Crystal & Symmetry & Case & experiment & Theory & Remark & Result \\
\hline
ZrAu & No. 123 & Ag$_\text{Au}$, 1 of 16 replaced & - & PBEsol & - & density of electronic states g(E) within roughly 0.4 eV on either side of the Fermi level 0.924 states/eV per atom \\
Zr$_{3}$AlC$_{2}$ MAX phase & No. 194 & Mg$_\text{Zr}$ (6-fold site), 1 of 24 replaced & - & PET-OMAD-S (machine-learned potential) & - & substitution energy 3.46 eV \\
TiTa3Co8 & P-4m2 & neutral Ti-on-Ta antisite (next to 12 Co and 4 Ta), 24-atom cell & - & r2SCAN+rVV10 & - & density of electronic states g(E) within roughly 0.4 eV on either side of the Fermi level 1.121 states/eV per atom; spin polarization near E$_{F}$ 1.07 %; net magnetic moment of the simulation cell (spin only) 21.39 Bohr magnetons; largest atomic spin magnetic moment 1.479 Bohr magnetons \\
Ga$_{2}$SeS$_{4}$ & No. 87 & - & - & PET-MAD-S 1.6 (machine-learned potential) & - & single-crystal elastic constant C44 20.31 GPa; largest normal-mode wavenumber at the simulation cell's Brillouin-zone center 401.5 cm-1; Poisson's ratio from the Hill-averaged bulk and shear moduli 0.145; polycrystalline longitudinal elastic wave velocity v$_{l}$ 4.080 km s⁻¹; polycrystalline transverse sound velocity 2.628 km s⁻¹; Debye characteristic temperature from elastic data 305.2 K \\
CoPd & R-3m & - & CoPd (Fm-3m): saturation moment per atom = 1.16 μB (extrapolated to 0 K and infinite field, magnetic induction) & PBEsol & - & magnetic moment 1.03 μ_B/atom \\
Mg$_{6}$NiO$_{8}$ & No. 225 & neutral Ni$_\text{Mg}$, 30-atom supercell & - & HSE06 & - & computed ε(lowest unoccupied) − ε(highest occupied) 2.541 eV; net magnetic moment of the simulation cell (spin only) 2 Bohr magnetons; largest atomic spin magnetic moment 1.735 Bohr magnetons \\
LaFeAl$_{11}$ & No. 2 & neutral V$_\text{Al}$ (next to 12 Al, 1 Fe and 1 La), vs. pure elements, 26 atoms/cell & - & PET-OMat-S (machine-learned potential) & - & defect formation energy 0.93 eV \\
ZnCu & No. 227 & - & ZnCu (Pm-3m): band gap = 0 eV (metallic, no gap) & HSE06 & - & computed E$_{gap}$ 0.00 eV \\
Lu$_{2}$Sc$_{2}$InN$_{5}$ & No. 5 & - & - & HSE06 & - & cell volume per atom 12.5 Å³ per atom \\
ScZnCrO$_{4}$ & No. 74 & neutral Cr$_\text{Sc}$, 28-atom supercell & - & PBE0 & - & computed largest energy gap near the Fermi level 4.974 eV; computed ε(lowest unoccupied) − ε(highest occupied) 4.974 eV; net magnetic moment of the simulation cell (spin only) 3 Bohr magnetons; largest atomic spin magnetic moment 2.626 Bohr magnetons \\
(100)-oriented LiAuS$_{2}$ surface & No. 12 & 13.4 Å thick & - & HSE06 & - & computed minimum direct energy gap 2.011 eV \\
C15 NbCr2 & Fd-3m & Ag substituting for Nb, 1 in 8 & - & LDA & - & density of electronic states g(E) within roughly 0.4 eV on either side of the Fermi level 0.978 states/eV per atom \\
β-MgMoO4 & C2/m & Cd substituting for Mo (site 1 of 2), 1 in 4 & - & PBEsol & - & cell length a 10.98 Å; lattice parameter b 9.256 Å; length of lattice vector c 6.836 Å; mean dopant–neighbour distance over the 4 closest atoms 2.279 Å; relative variation of the volume per atom 2.472 % \\
HfTi$_{2}$VSe$_{8}$ & No. 10 & - & - & r2SCAN & - & magnetic moment 0.11 μ_B/atom \\
BaAgGaGe2 & I-4m2 & (100) surface, 9.2 Å film & - & PBEsol & - & work function Φ 3.46 eV \\
GeSb$_{2}$Te$_{4}$ & No. 160 & Cl$_\text{Te}$ (next to 6 Sb), 1 of 28 replaced & - & rVV10 & - & substitution energy -0.75 eV \\
Ca$_{2}$AgZn$_{3}$Sn$_{4}$ & No. 21 & Pb$_\text{Sn}$ (site 2 of 3), 1 of 12 replaced & - & PBEsol & - & substitution energy 0.35 eV \\
ZrVAt6 & P-31m & neutral Zr interstitial, 24-atom cell & - & r2SCAN+rVV10 & - & net magnetic moment of the simulation cell (spin only) 9 Bohr magnetons; largest atomic spin magnetic moment 2.556 Bohr magnetons \\
Hg$_{7}$BiO$_{8}$ & No. 8 & dopants close together & - & rVV10 & - & pairwise interaction energy ΔE$_{int}$ (positive = repulsive) -0.168 eV \\
(110)-oriented HfTiAuCu surface & No. 99 & 11.6 Å thick & - & LDA & doubtful: it includes the strain energy of another functional's geometry & surface energy σ 2.20 J/m2 \\
Ti$_{2}$V$_{11}$ & No. 166 & neutral v$_\text{V}$ (16-fold site), 52-atom supercell & - & r2SCAN & - & avg. 1NN radial relaxation around the defect (+ outward, − inward) 0.051 Å; maximum atomic displacement in the host lattice 0.225 Å \\
LaYSn$_{2}$ & No. 6 & - & - & vdW-DF3-opt1 & - & density of electronic states g(E) within roughly 0.4 eV on either side of the Fermi level 0.688 states/eV per atom \\
Sn$_{5}$S$_{6}$Se$_{4}$ & No. 156 & neutral V$_\text{S}$ (site 5 of 6), 45-atom supercell & undoped SnS1.2Se0.8 (alloy, P-3m1): optical gap = 1.71 eV (300 K, piezoreflectance) & HISS & - & computed largest energy gap near the Fermi level 1.493 eV; computed ε(lowest unoccupied) − ε(highest occupied) 1.493 eV \\
FeCo2Ni & R3m & (11-20) surface, 3.7 Å film & - & PBEsol & - & density of electronic states g(E) within roughly 0.2 eV on either side of the Fermi level 1.301 states/eV per atom; spin polarization near E$_{F}$ -74.37 %; largest atomic spin magnetic moment 2.915 Bohr magnetons \\